Simulation summary

formula; space group; system; functional; calculated E_gap [eV]; expt.
NiAs-type AlP; P6₃/mmc, #194; +0.5% biaxial strain in the (0001) plane; LDA; 0.00; unstrained AlP (zincblende, F-43m): band gap = 2.45 eV (298 K, indirect)
CdInAlO4; Imma; -; HSE06@PBE; 2.83; -
perite (PbBiO₂Cl); -; -2% biaxial strain in the (100) plane; PBE; 1.94; PbBiO2Cl (Cmcm): optical gap = 2.45 eV (at an unstated temperature, by diffuse reflectance, on a powder)
ordered AlAs₀.₅P₀.₅; P4̄m2, #115; -; rSCAN; 1.58; -
MnI₂; C2/m, #12; -; LDA; 0.87; MnI2 (P-3m1): band gap = 4.4 eV (film, 1 layer, scanning tunnelling microscopy and spectroscopy)
ordered Sn₀.₅GeSi₁.₅N₄; Pm, #6; +2.4% biaxial strain in the (010) plane, other dimensions held; HSE06@PBE; 3.23; -
InGaScAlO6; Cm; at 5 GPa; HSE06; 4.48; -
ordered Sn₀.₇₅Ge₀.₂₅O₂; Immm, #71; -; GLLB-SC; 2.53; -
SnWO₅; Pm, #6; -0.75% biaxial strain in the (001) plane; PBEsol; 0.39; -
orthorhombic SiS₂; -; -; PBE0; 4.34; -
rutile TiO2; P42/mnm; +1.5% biaxial strain in the (001) plane; GW (G₀W₀@PBE); 3.28; unstrained TiO2 (rutile, P42/mnm): band gap = 3.05 eV (approximate)
WO3; Pbca; -; HSE06@PBE; 2.97; WO3 (monoclinic I (γ), P21/c): band gap = 2.71 eV (quasi-cubic-like crystals, nearly equal {002}, {200}, {020} facets)